Computed values

Zn substituting for Al in Zr2InAl (space group P4/mmm) (1 in 8) was studied in r2SCAN meta-GGA, where its a equals 3.073 Å, its cell parameter along the c axis equals 8.692 Å, its average distance from the dopant site to its 12 nearest neighbors equals 2.995 Å and its relative variation of the volume per atom equals -0.247 %. Within r2SCAN meta-GGA, Br on the F site (BrF) (site 2 of 5) in triclinic Ag1 Ba1 F5 (space group P-1) (sublattice concentration 1/20) (remark: doubtful) is found to have an a of 4.452 Å and a b-axis length of 7.169 Å. orthorhombic MgGeN2 (space group Pna2_1) was studied in r2SCAN meta-GGA, where its a equals 5.499 Å, its b-axis length equals 6.602 Å and its cell parameter along the c axis equals 5.171 Å. As measured, it has a = 5.494, b = 6.611, c = 5.166 Å (wurtzite-derived orthorhombic, powder, on the paper's own axes). Al on the Zn site (AlZn) in monoclinic O6 Ru1 Sr2 Zn1 (space group C2/m) (sublattice concentration 1/4) was studied in r2SCAN meta-GGA, where its a equals 9.584 Å, its b-axis length equals 5.525 Å, its cell parameter along the c axis equals 5.571 Å, its average distance from the dopant site to its 6 nearest neighbors equals 1.934 Å and its relative variation of the volume per atom equals -1.679 %. Cl on the O site (ClO) in monoclinic F5 O1 Sn2 (space group C2/m) (sublattice concentration 1/4) was studied in r2SCAN meta-GGA, where its a equals 9.299 Å, its b-axis length equals 6.969 Å, its cell parameter along the c axis equals 8.510 Å and its relative variation of the volume per atom equals 7.060 %. Mn substituting for In in wurtzite InN (space group P63mc) (4.17% Mn) was studied in r2SCAN meta-GGA, where its a equals 3.540 Å, its cell parameter along the c axis equals 5.686 Å, its average distance from the dopant site to its 4 nearest neighbors equals 1.983 Å and its relative variation of the volume per atom equals -1.018 %. Within r2SCAN meta-GGA, Se on the S site (SeS) (6-fold site) in hexagonal S4 Ta3 (space group P6_3/m) (sublattice concentration 1/16) is found to have an a of 9.699 Å, a cell parameter along the c axis of 3.352 Å, an average distance from the dopant site to its 6 nearest neighbors of 2.675 Å and a relative variation of the volume per atom of 1.417 %. Within r2SCAN meta-GGA, monoclinic Fe1 Ir2 Ni8 (space group C2/m) is found to have an a of 12.90 Å, a b-axis length of 3.574 Å, a cell parameter along the c axis of 5.669 Å, a ρ_calc of 11.99 g/cm^3, an average nearest-neighbor distance of 2.480 Å and an interaxial angle β in the conventional cell of 105.5 degrees. cubic Co1 Ga1 Li1 Ta1 (space group F-43m) was studied in r2SCAN meta-GGA, where its a equals 5.871 Å. Lu substituting for Ag in chalcopyrite AgGaS2 (space group I-42d) (1 in 10) was studied in r2SCAN meta-GGA, where its a equals 5.763 Å, its cell parameter along the c axis equals 10.66 Å, its average distance from the dopant site to its 4 nearest neighbors equals 2.574 Å and its relative variation of the volume per atom equals 2.856 %. Within r2SCAN meta-GGA, Zn on the Sn site (ZnSn) in orthorhombic Ba5 In2 Sn1 (space group Fmmm) (sublattice concentration 1/4) is found to have an a of 12.64 Å, a b-axis length of 12.86 Å, a cell parameter along the c axis of 17.50 Å, an average distance from the dopant site to its 8 nearest neighbors of 3.777 Å and a relative variation of the volume per atom of -0.064 %. Within r2SCAN meta-GGA, tetragonal Cl2 Li1 Rb1 (space group P4/nmm) is found to have an a of 4.766 Å and a cell parameter along the c axis of 9.160 Å. triclinic Mo13 V2 (space group P-1) was studied in r2SCAN meta-GGA, where its a equals 5.184 Å, its b-axis length equals 6.987 Å, its cell parameter along the c axis equals 7.001 Å, its ρ_calc equals 9.761 g/cm^3, its average nearest-neighbor distance equals 2.693 Å and its smallest interatomic separation equals 2.681 Å. Within r2SCAN meta-GGA, Sr on the Ba site (SrBa) in monoclinic Ba2 In1 Mg6 (space group C2/m) (sublattice concentration 1/8) is found to have an a of 10.76 Å, a b-axis length of 6.914 Å, a cell parameter along the c axis of 7.349 Å, an average distance from the dopant site to its 17 nearest neighbors of 3.864 Å and a relative variation of the volume per atom of -0.766 %. B1 BaO was studied in HSE06 hybrid DFT, where its a equals 5.531 Å, its ρ_calc equals 6.018 g/cm^3, its average nearest-neighbor distance equals 2.766 Å and its average nearest-neighbor distance around Ba (CN = 6) equals 2.766 Å. In experiments on it, a = 5.534 Å (cubic) and the density is 6.02 g/cm³ (halite type). Er substituting for V in Ba3V2O8 (space group R-3m) (1 in 8) was studied in DFT (PBEsol), where its a equals 5.752 Å, its cell parameter along the c axis equals 21.21 Å, its average distance from the dopant site to its 4 nearest neighbors equals 2.012 Å and its relative variation of the volume per atom equals 1.478 %. Within r2SCAN meta-GGA, orthorhombic Ge2 Sn1 (space group Pmm2) is found to have an a of 4.217 Å, a b-axis length of 4.230 Å and a cell parameter along the c axis of 18.03 Å. trigonal Co1 Cu1 Ir1 Rh1 (space group P3m1) was studied in DFT (PBEsol), where its a equals 2.644 Å and its cell parameter along the c axis equals 8.366 Å. Bi on the Cu site (BiCu) in stannite-type Cu2ZnGeS4 (sublattice concentration 1/10) was studied in r2SCAN meta-GGA, where its a equals 5.342 Å, its cell parameter along the c axis equals 10.89 Å, its average distance from the dopant site to its 4 nearest neighbors equals 2.693 Å and its relative variation of the volume per atom equals 4.920 %. Within HSE06 hybrid DFT, trigonal Cd6 S1 Se7 Zn2 (space group P3m1) is found to have an a of 4.236 Å and a cell parameter along the c axis of 27.87 Å. Pb on the In site (PbIn) in orthorhombic In1 N4 Sc2 Y1 (space group Imma) (sublattice concentration 1/4) was studied in r2SCAN meta-GGA, where its a equals 6.604 Å, its b-axis length equals 6.626 Å, its cell parameter along the c axis equals 9.352 Å, its average distance from the dopant site to its 6 nearest neighbors equals 2.466 Å and its relative variation of the volume per atom equals 1.669 %. orthorhombic Ag2 O3 (space group Fdd2) was studied in r2SCAN meta-GGA, where its a equals 10.51 Å, its b-axis length equals 12.92 Å and its cell parameter along the c axis equals 3.681 Å. Experimentally, Ag2 O3 (Fdd2) has a = 10.49, b = 12.869, c = 3.664 Å (diffraction, on the paper's own axes). Au on the Cu site (AuCu) (4-fold site) in orthorhombic Cu2 O5 Y2 (space group Pnma) (sublattice concentration 1/8) was studied in r2SCAN meta-GGA, where its a equals 6.198 Å, its b-axis length equals 11.17 Å, its cell parameter along the c axis equals 7.130 Å, its average distance from the dopant site to its 4 nearest neighbors equals 2.245 Å and its relative variation of the volume per atom equals 0.149 %. Within r2SCAN meta-GGA, monoclinic C4 Ge3 Si6 Sn1 (space group Cm) is found to have an a of 6.026 Å, a b-axis length of 3.479 Å and a cell parameter along the c axis of 20.61 Å. Li substituting for Ag (site 1 of 2) in Pt5Ag3 (space group C2/m) (1 in 9) was studied in r2SCAN meta-GGA, where its a equals 12.22 Å, its b-axis length equals 2.767 Å, its cell parameter along the c axis equals 9.356 Å, its average distance from the dopant site to its 12 nearest neighbors equals 2.798 Å and its relative variation of the volume per atom equals -1.052 %. Within r2SCAN meta-GGA, cubic Ag3 P1 Se4 (space group P-43m) is found to have an a of 5.864 Å, a ρ_calc of 5.521 g/cm^3, an average nearest-neighbor distance of 2.396 Å and an average nearest-neighbor distance around P (CN = 4) of 2.242 Å. Within r2SCAN meta-GGA, orthorhombic In5 Mn1 Rh6 (space group Cmmm) is found to have an a of 4.500 Å, a b-axis length of 13.51 Å, a cell parameter along the c axis of 6.371 Å, a ρ_calc of 10.68 g/cm^3, an average nearest-neighbor distance of 2.739 Å and an average nearest-neighbor distance around In (CN = 8) of 2.759 Å. orthorhombic La2 Pd2 Pt1 (space group Immm) was studied in r2SCAN meta-GGA, where its a equals 4.190 Å, its b-axis length equals 6.796 Å, its cell parameter along the c axis equals 8.067 Å, its ρ_calc equals 9.914 g/cm^3, its average nearest-neighbor distance equals 2.865 Å and its smallest interatomic separation equals 2.731 Å. Within r2SCAN meta-GGA, trigonal Hf1 Nb1 Ta1 (space group P3m1) is found to have an a of 4.746 Å and a cell parameter along the c axis of 2.968 Å. A slab model of the (110) surface of Rh8 Ti1 (slab thickness ca. 11 Å, Miller indices {100} referred to the underlying cubic lattice) was studied in DFT (PBEsol), where its a equals 3.788 Å, its b-axis length equals 11.38 Å, its average nearest-neighbor distance equals 2.625 Å and its separation of the outermost nuclei along the surface normal equals 9.303 Å. Within r2SCAN meta-GGA, KO3Br (space group R3m) is found to have an a of 5.952 Å, a cell parameter along the c axis of 8.204 Å, a ρ_calc of 3.305 g/cm^3, an average nearest-neighbor distance of 1.914 Å and an average nearest-neighbor distance around Br (CN = 3) of 1.673 Å. In experiments on it, a = 6.014, c = 8.156 Å and the density is 3.25 g/cm³. tetragonal Nb7 Ti1 (space group I4/mmm) was studied in r2SCAN meta-GGA, where its a equals 4.670 Å and its cell parameter along the c axis equals 13.13 Å.